Simulation summary

Formula  Symmetry  System  Theory  Remark  Result  experimental value
Fe3Co4Ni2Si3  #164  -  LDA  doubtful: it includes the strain energy of another functional's geometry  ΔHf -0.4 eV atom⁻¹  -
PtSb  P63/mmc  started as wurtzite  r²SCAN  -  ΔHf -0.2 eV atom⁻¹  -
Ba3Sn2TiO9  #123  -  r²SCAN  -  lattice constant a 4.096 Å; c-axis lattice parameter 12.25 Å; calculated density 6.800 g/cm³; mean nearest-neighbour (NN) spacing 2.192 Å; minimum distance from Sn to its nearest neighbors 2.048 Å; longest Sn–X distance (X = first-shell neighbor) 2.094 Å  -
Pt2NiCuAl5  P3m1  at 1.5 GPa  PW91  -  electronic DOS in a window of about ±0.2 eV centered on the Fermi energy 0.492 states/eV per atom  -
NaCl-type sodium bromide  -  -  LDA  -  calculated energy gap 4.1 eV  band gap = 7.7 eV (single crystal)
B2 AgSc  #221  -  MS2  -  atomic volume 20 Å³ per atom  volume = 19.86 Å³/atom (diffraction)
ZrTi2Si3O12  P1  -  SevenNet-l3i5+D3(BJ) (machine-learned potential)  -  ΔHf -2.9 eV atom⁻¹  -
4H-carborundum  -  -  PBEsol  doubtful: it includes the strain energy of another functional's geometry  energy relative to the R3m phase -0.42 meV/atom  -